First-principles data

Q: What does r2SCAN meta-GGA give for GaAl$_3$In$_6$P$_{10}$ (space group Pm)?
A: The volume is 23.5 Å³ per atom.

Experimentally, BiScO3 (C2) has a volume of 13.73 Å³/atom (diffraction).
Task: estimate the SevenNet-l3i5 (machine-learned potential) result for BiScO$_3$ (space group P$\bar{1}$).
Answer: volume 15.2 Å³ per atom

Task: estimate the SevenNet-l3i5 (machine-learned potential) result for Zn$_4$PtSr (space group P$\bar{6}$m2).
Answer: volume 19.2 Å³ per atom

Task: estimate the r2SCAN meta-GGA result for MnBi2S4 (space group C2/m) (spins ferromagnetic).
Answer: volume 24.0 Å³ per atom

Q: What does PET-OMat-S (machine-learned potential) give for Ga$_2$Au$_2$ScMg$_2$ (space group R$\bar{3}$m)?
A: The volume is 19.0 Å³ per atom.

Task: estimate the DFT (PBEsol) result for NiPdScCd (space group P4$_2$/mmc).
Answer: volume 15.9 Å³ per atom

Task: estimate the DFT (PBEsol) result for GaAlNb$_6$ (space group Pm$\bar{3}$).
Answer: volume 16.9 Å³ per atom

Q: What does r²SCAN+rVV10 give for TaCoTe5 (space group Cmcm)?
A: The volume is 26.0 Å³ per atom.

Q: What does HSEsol give for In$_6$AuNiPd$_4$ (space group I4/mmm)?
A: The volume is 16.9 Å³ per atom.

Task: estimate the PBE+U result for Pd$_5$Eu$_4$P$_5$ (space group Cmcm).
Answer: volume 20.2 Å³ per atom

Q: What does r2SCAN meta-GGA give for Hf$_4$Ta$_2$TiZrGe$_4$ (space group Pmm2)?
A: The volume is 18.4 Å³ per atom.

Task: estimate the r2SCAN meta-GGA result for Mg$_4$Cd$_3$SSe$_6$ (space group Cm).
Answer: volume 26.8 Å³ per atom

Task: estimate the SevenNet-l3i5 (machine-learned potential) result for Zr2GaB (space group R-3m) (-1% biaxial strain in the (11-20) plane).
Answer: volume 17.8 Å³ per atom

Q: What does HSE06 hybrid DFT give for Ti2Co4AlCu (space group P4/mmm) (at 10 GPa)?
A: The volume is 11.2 Å³ per atom.

Q: What does r2SCAN meta-GGA give for ZrHf$_3$C$_2$S$_2$ (space group P$\bar{6}$m2) (ordered P$\bar{6}$m2 structure with 15% unlike-atom pairs)?
A: The volume is 15.0 Å³ per atom.

Task: estimate the r2SCAN meta-GGA result for AgCo$_2$Hf$_2$ (space group P4/mbm).
Answer: volume 15.8 Å³ per atom

Q: What does r2SCAN meta-GGA give for Zn$_5$NiTi$_2$ (space group I4/mmm) (under biaxial strain of +0.5% in the (110) plane)?
A: The volume is 13.9 Å³ per atom.

Task: estimate the r2SCAN meta-GGA result for MoWTl2O8 (space group Immm).
Answer: volume 13.2 Å³ per atom

Q: What does PET-OMAD-S (machine-learned potential) give for beta-NaFeO2-type MgSiN$_2$ (6 GPa)?
A: The volume is 10.3 Å³ per atom.

Task: estimate the r²SCAN+D3(BJ) result for POI$_3$ (space group Pmn2$_1$).
Answer: volume 37.7 Å³ per atom

Task: estimate the r2SCAN meta-GGA result for Nb$_2$Ni$_2$Si$_3$Ge (space group P4mm).
Answer: volume 13.6 Å³ per atom

Task: estimate the OFR2 result for FeCaSrRaO$_6$ (space group F$\bar{4}$3m).
Answer: volume 13.6 Å³ per atom

Task: estimate the MACE-MPA-0 (machine-learned potential) result for In$_2$Mg (space group I4/mmm) (+4.5% [110] uniaxial strain).
Answer: volume 25.0 Å³ per atom

Q: What does N12 give for SnGe2C3Si2 (space group P1) (-1.2% biaxial strain in the (001) plane)?
A: The volume is 13.7 Å³ per atom.